Simulation summary

WC gives the (11-20) face of Sn2GeSeTe2 (P3m1) (8.5 Å thin film) a calculated band gap Eg of 0.60 eV. DFT (LDA) predicts that the (110) face of B2 AlRu (Pm-3m) (4.2 Å thin film) has a calculated band gap Eg of 0.00 eV. As measured, bulk AlRu (Pm-3m) has a band gap of 0 eV (metallic, no gap).